Calculated properties

Formula	Symmetry	Case	lab value	Method	Remark	Result
PdNi	R-3m, rhombohedral	-	-	vdW-DF2	-	net magnetic moment μ 0.51 Bohr magnetons per atom
AlBAsSb	R3m	(11-20) surface, 7.8 Å film	-	WC	-	valence band maximum below the vacuum level 4.63 eV
(1 0 0) SrCu2O3 surface	Pmmn, orthorhombic	3.9 Å film	-	AM05	-	work function φ 4.25 eV
BaCl2	Pnma, orthorhombic	-	formation enthalpy -858.5 kJ/mol (298 K, experimental value from the JANAF tables)	DFT (LDA)	-	heat of formation -2.82 eV/atom
Mg3Au	P63/mmc, hexagonal	-	-	PBE+D3(BJ)	-	electronic density of states near the Fermi level (within about 0.2 eV) 0.311 states/eV per atom
(11-20) InGaMgO4 surface	R3m, rhombohedral	8.4 Å film	-	MACE-MPA-0 (machine-learned potential)	-	E_surf 1.08 J/m2
beta-FeB	-	-	saturation moment per atom 0.549 μB (powder, magnetometry)	DFT-PBE	-	net magnetic moment μ 0.59 Bohr magnetons per atom
(11-20) VSiC2 surface	P3m1, trigonal	7.8 Å film	-	DFT-PBE	-	mean distance to the closest neighbouring atom 1.864 angstrom; slab thickness between the outermost nuclei 6.460 angstrom; minimum atomic pair distance r_min 1.794 angstrom
Mo2SeTe3	P3m1, trigonal	neutral molybdenum vacancy defect (site 1 of 4), 36-atom cell	-	r2SCAN+rVV10	doubtful	total spin moment per cell 0.500 Bohr magnetons; maximum local spin moment 0.048 Bohr magnetons
(11-20) FePt surface	R-3m, rhombohedral	5.4 Å film	-	DFT-PBEsol	-	electronic density of states near the Fermi level (within about 0.2 eV) 0.963 states/eV per atom; spin polarisation of the electronic states near the Fermi level -61.73 %; maximum local spin moment 3.033 Bohr magnetons
CdO	-	(110) film, about 14 Å thick, with Mg for the outermost Cd	-	HSE06@PBE	-	theoretical energy band gap 1.48 eV
(1 1 0) RbBr surface	Pm-3m, cubic	22.4 Å film	-	PBE+D3(BJ)	-	valence band maximum below the vacuum level 5.24 eV